DFT results

With LDA against the same mixture, we obtain for MgNi2Sb in No. 225 (compare: mixture) an energy in LDA above the mixture of its competing phases of 68 meV per atom.
Calculations on RbCrCl3 in No. 194 with PBE yield a net magnetic moment of 0.00 μB/atom.
Experimentally, NaI·2H2O (P-1) has a formation enthalpy of -211.5 kcal/mol for NaI(H2O)2, or -1.146 eV/atom (single crystal). Calculations on NaI·2H2O in No. 2 with r2SCAN+rVV10 yield a formation energy of -1.18 eV/atom.
Calculations on MoO3 in No. 1 with r2SCAN+rVV10 yield a net magnetic moment of 0.00 μB/atom.
Calculations on BeMoO4 in No. 152 with r2SCAN+U yield a formation energy of -2.28 eV/atom.
Calculations on HgTiO3 in R-3c with HSE06 yield a formation energy of -1.94 eV/atom.
With r²SCAN, we obtain for CrH2IO6 in No. 1 a shear modulus of 84.9 GPa and a Young's modulus of 194 GPa.
Calculations on Zr4TiRu6As6 in No. 229 with PBE yield a density of 8.81 g/cm³, a cohesive energy of 5.90 eV/atom and a states at Fermi level of 1.19 per eV per atom.
Calculations on Ta3VC4 in No. 221 with r²SCAN yield a net magnetic moment of 0.00 μB/atom.
With r²SCAN, we obtain for Cs2NbOBr5 in No. 107 a formation energy of -1.81 eV/atom.
Experiment gives CsI (Pm-3m) a shear modulus of 7.3 GPa (CsCl type) and a Young's modulus of 18 GPa (cubic, polycrystal, 293 K). Calculations on CsCl-type CsI in Pm-3m with r2SCAN+rVV10 yield a shear modulus of 9.1 GPa and a Young's modulus of 22.7 GPa.
With PBE, we obtain for MgB2C2 in No. 164 a bulk modulus of 220 GPa.
With PET-MAD, harmonic (on a structure that the potential relaxed and DFT didn't), we obtain for Mg3Au in No. 139 a lowest optical phonon at Γ (negative if imaginary) by a learned potential of 102 cm⁻¹, a highest phonon at Γ without the LO shift by a learned potential of 290 cm⁻¹, a lowest phonon among the waves that double the cell (negative if imaginary) by a learned potential of 17 cm⁻¹, a most imaginary phonon (negative, or 0 if there is none) by a learned potential of 0 cm⁻¹, a top of the phonon spectrum by a learned potential of 330 cm⁻¹ and a mean phonon frequency by a learned potential of 178 cm⁻¹.
With r²SCAN, we obtain for Al3BO6 in No. 4 a density of 3.78 g/cm³, an energy above competing phases of 34 meV/atom and a cohesive energy of 6.51 eV/atom.
Calculations on Pb2Bi2O4S in No. 10 with rev-vdW-DF2 yield a net magnetic moment of 0.00 μB/atom.
With r2SCAN+rVV10, we obtain for TlPS3 in Immm a shear modulus of 12 GPa and a Young's modulus of 31 GPa.
Experiment gives BiI0.5Br0.5 (alloy, C2/m) a band gap of 0.1 eV (77 K, laser ARPES on cleaved). Calculations on ordered BiI0.5Br0.5 in No. 12 with r2SCAN+D4 yield a calculated band gap of 1.05 eV.
With r2SCAN0, we obtain for Rb3Co3F14 in No. 2 a band gap by r2SCAN0 of 5.32 eV.
Calculations on SrCo2AsN in No. 63 with a learned potential, which relaxed it where DFT didn't yield a volume, as a learned potential alone relaxes it of 14.42 Å³ per atom, a formation energy, as a learned potential alone relaxes it of -0.533 eV per atom and an energy above rivals, as a learned potential alone relaxes it of -6 meV per atom.
Calculations on K2CrO3 in No. 36 with r²SCAN yield a spin polarisation of a current along its best direction of 0.0 %, a largest altermagnetic splitting of 0.00 eV, a mean altermagnetic splitting of 0.000 eV and a lead of the best altermagnetic order over the best other of -36.5 meV per magnetic atom.
With r2SCAN+rVV10, we obtain for BaMoO3Cl2 in No. 1 a formation energy of -2.39 eV/atom.
With r²SCAN, we obtain for CsAg2F7 in No. 26 a volume of 18.0 Å³/atom.
With r2SCAN+U, we obtain for AgMoO2F4 in P1 a calculated least direct gap of 1.13 eV.
Calculations on Ta4WOsTe2 in No. 99 with r2SCAN+rVV10 (remark: the magnetic order is undecided) yield a largest atomic moment of 0.22 μB, a magnetisation of 0.01 T, a size of the spin polarisation at Fermi level of 4 % and a lead of parallel spins over the best other order of 0.0 meV per magnetic atom.
Calculations on LiCoGe2O6 in No. 15 with r2SCAN+U yield a net magnetic moment of 0.00 μB/atom.
Calculations on Ti3Ta2Al15 in No. 69 with PBE yield a density of 4.74 g/cm³, an energy above competing phases of -4 meV/atom, a cohesive energy of 4.55 eV/atom and a states at Fermi level of 0.33 per eV per atom.
Calculations on NiPd2F6 in No. 162 with r2SCAN+U yield a density of 5.68 g/cm³ and an energy above competing phases of 51 meV/atom.
With r²SCAN, we obtain for Cs2InBi in No. 82 (no spin) a volume of 52.4 Å³/atom.
Calculations on BaZnBiAs in No. 139 with r²SCAN yield a formation energy of -0.78 eV/atom.
With r²SCAN, we obtain for GdAuAl3 in No. 107 a net magnetic moment of 0.00 μB/atom.
Calculations on Na2Cu2Si4O11 in No. 2 with r²SCAN yield a formation energy of -2.38 eV/atom.
In the lab, BiTeBr (P3m1) shows a smallest direct gap of 0.5 eV (295 K, absorption edge). Calculations on BiTeBr in P3m1 with HSE06 yield a calculated least direct gap of 1.75 eV.